First-principles data

[GGA-PBEsol] niobium trialuminide, film, in (100) orientation,, about 8 Å thick, with Ga for the outermost Al: mean distance to the nearest neighbour = 2.675 Å, height between the outermost atoms = 5.811 Å, distance from a replaced site to the nearest atom of the rest of the film = 2.673 Å
[HSE06 hybrid DFT] HfZr2TiO8 (I-42m): computed widest gap near the Fermi level = 5.109 eV, computed gap between filled and empty levels = 5.109 eV
[rev-vdW-DF2] AlB3N4 (Pm), Hg substituting for Al, 1 in 4: substitution energy = 6.49 eV
[PBE+D3(BJ)] Ag1 Na1 O1 (F-43m, cubic), (110) surface, 10.1 Å film: work function = 3.56 eV
[GGA-PBE] scandium monoselenide, film, in (110) orientation,, about 12 Å thick, with Te for the outermost Se: work function = 3.51 eV
[optB86b-vdW] BiSbSe2Te (R3m), sheet, 2 layers: computed band gap = 0.56 eV; vs expt.: bulk BiSbSe2Te (alloy, R-3m): band gap 0.26 eV (5 K, onset of infrared transmittance)
[GGA-PBEsol] MgZnSn2O6 (R3), Bi substituting for Sn (site 2 of 2), 1 in 8: net spin moment of the cell = 0.926 μB, largest spin moment on one atom = 0.145 μB
[GGA-PBEsol] rock-salt PbSe (Fm-3m), As substituting for Se, 1 in 16: substitution energy = 1.59 eV
[HSE06+D3(BJ)-ATM] Sn2AsPCl2 (Pm), sheet, 2 layers: computed smallest direct gap = 1.033 eV
[PET-OMat-S (machine-learned potential)] Ta3MoO6 (R3): volume = 11.7 Å³ per atom
[GGA-PBEsol] C2 Cr1 Mo3 N2 (P-6m2, hexagonal), (11-20) surface, 7.1 Å film (remark: doubtful): computed band gap = 0.00 eV
[SevenNet-l3i5 (machine-learned potential)] Be6 Co2 Fe1 Mn1 Zn6 (I-42m, tetragonal): highest zone-centre vibration of the computed cell = 434.8 cm⁻¹, energy of mixing from Be3MnCoZn3 and Be3FeCoZn3 in the P-4m2 structure = -4.912 meV/atom
[GGA-PBEsol] sodium octafluoroprotactinate (I4/mmm, tetragonal), neutral protactinium self-interstitial, 24-atom cell: net spin moment of the cell = 3 μB
[r2SCAN meta-GGA] Al3 As2 P1 (I-4m2, tetragonal): computed widest gap near the Fermi level = 1.794 eV, computed gap between filled and empty levels = 1.794 eV
[rev-vdW-DF2] SnGeSeTe (R3m), (11-20) surface, 6.3 Å film: surface energy = 0.49 J/m²
[GGA-PBEsol] Zr2S3Se, sheet: ionization energy = 6.01 eV
[GGA-PBE] m-zirconium oxide, (001) surface, 5.2 Å film (remark: doubtful: it includes the strain energy of another functional's geometry): surface energy = 1.05 J/m²; vs expt.: ZrO2 (monoclinic, P21/c): mean surface energy 1.9 J/m² (surface enthalpy, derived from experimental data)
[GGA-PBE] Ga1 In1 P1 Sb1 (R3m, rhombohedral) (remark: doubtful): elastic constant C44 = 25.44 GPa, Poisson's ratio (Hill average) = 0.280, longitudinal speed of sound in a polycrystal = 4.161 km/s, transverse speed of sound in a polycrystal = 2.299 km/s, elastic Debye temperature = 250.6 K
[GGA-PBE] As1 B2 Sb1 (R3m, rhombohedral): computed smallest direct gap = 1.425 eV
[PET-OMat-S (machine-learned potential)] Hf2 Y1 Zr1 (Pmm2, orthorhombic), neutral hafnium monovacancy (next to 6 Hf, 2 Y and 4 Zr), 32-atom cell, from the pure elements: formation energy = 2.31 eV
[GGA-PBE] monoclinic HfO2 (P21/c), (010) surface, 7.8 Å film: ionization energy = 3.53 eV
[PET-MAD-S 1.6 (machine-learned potential)] Li2 Na2 Se1 Te1 (R3m, rhombohedral), (11-20) surface, 4.7 Å film: surface energy = 0.26 J/m²
[r2SCAN meta-GGA] Co1 Ge1 Ni1 Si1 (P21/m, monoclinic), (001) surface, 11.7 Å film: work function = 4.59 eV
[GGA-PBEsol] delafossite copper indium oxide (R-3m, rhombohedral), (10-10) surface, 3.9 Å film (remark: doubtful: it includes the strain energy of another functional's geometry): surface energy = 1.31 J/m²